- La1 N3 Y2 [P-3m1, No. 164]: DFT-PBEsol mean atomic volume 15.5 Å³ per atom
- Au2 Co1 Cu1 [C2/m, No. 12], +1% (100) biaxial strain: RPBE mean atomic volume 15.7 Å³ per atom
- NbGe2Sb [R3m]: DFT-PBE mean atomic volume 21.5 Å³ per atom
- Cu1 Ni1 Zn2 [Pmmm, No. 47], +1.2% (010) biaxial strain: PET-OMat-S (machine-learned potential) mean atomic volume 12.5 Å³ per atom
- As1 Ga1 Pd5 [P4/mmm, No. 123], uniaxially strained by -1% along [110]: DFT-PBEsol mean atomic volume 15.0 Å³ per atom
- As2 Mg1 O7 Zn1 [C2, No. 5], ordered, space group C2, 100% unlike pairs: DFT-PBEsol (remark: doubtful: the cell's symmetry or starting geometry may have kept it from a lower structure) mean atomic volume 11.9 Å³ per atom
- Ag2 Au1 Cu2 In7 [P2, No. 3]: MACE-MPA-0 (machine-learned potential) mean atomic volume 21.2 Å³ per atom
- Al3 N8 Sc5 [Pm, No. 6], -1.6% (001) biaxial strain: DFT-PBE mean atomic volume 10.1 Å³ per atom
- Cl3 Cs1 Tl1 [Fm-3m, No. 225], uniaxially strained by +1% along [111]: PET-OMAD-S (machine-learned potential) mean atomic volume 33.6 Å³ per atom
- Au [Im-3m]: r2SCAN+rVV10 mean atomic volume 17.5 Å³ per atom; vs observed: Au (Fm-3m): volume 16.96 Å³/atom (diffraction)
- Mg2ZrSnO6 [Fm-3m]: DFT (r2SCAN) mean atomic volume 13.1 Å³ per atom
- Mo1 W1 [Cmmm, No. 65], uniaxially strained by +1% along [001]: EAM (force field) mean atomic volume 15.9 Å³ per atom
- Al1 Bi2 In3 Sb2 [Fmm2, No. 42], uniaxially strained by -1% along [010]: DFT-PBE mean atomic volume 29.6 Å³ per atom
- InGaAl3P5 [Imm2], -2.4% biaxial strain in the (010) plane: PET-OMat-S (machine-learned potential) mean atomic volume 21.2 Å³ per atom
- ZrCo6Ge3Si3 [P-6m2], +1.6% uniaxial strain along [1-100]: DFT-PBEsol mean atomic volume 12.4 Å³ per atom
- C1 Nd1 Ni3 [Pm-3m, No. 221], at 6 gigapascals: SevenNet-l3i5 (machine-learned potential) mean atomic volume 12.4 Å³ per atom